Computed values

alpha-Na₂Si₂O₅ was studied in r2SCAN, where its computed bandgap energy equals 5.2 eV.
In the lab, As2Se3 (amorphous) shows an optical gap of 1.76 eV (Tauc plot). Within HSE06, As₂Se₃ (P2₁2₁2, #18) is found to have a computed bandgap energy of 1.8 eV.
In the lab, MgSiAs2 (I-42d) shows an optical gap of 1.83 eV (at an unstated temperature). chalcopyrite MgSiAs2 (I-42d) was studied in G0W0 with spin-orbit coupling, where its computed bandgap energy equals 2.1 eV.
Within G0W0 with spin-orbit coupling, Ti₂LaNaO₆ (R32, #155) is found to have a computed bandgap energy of 3.8 eV.
Sn₄CdLi₈Te₃S₁₀ (C2, #5) was studied in r2SCAN, where its computed bandgap energy equals 2.3 eV.
Within HSE06, BPH (P3m1, #156) is found to have a computed bandgap energy of 2.8 eV.
Within GW (G₀W₀@r2SCAN), Na₃OF (Pnma, #62) is found to have a computed bandgap energy of 4.7 eV.
Within HSE06, Zn₄GeTe₅ (Imm2, #44) is found to have a computed bandgap energy of 1.7 eV.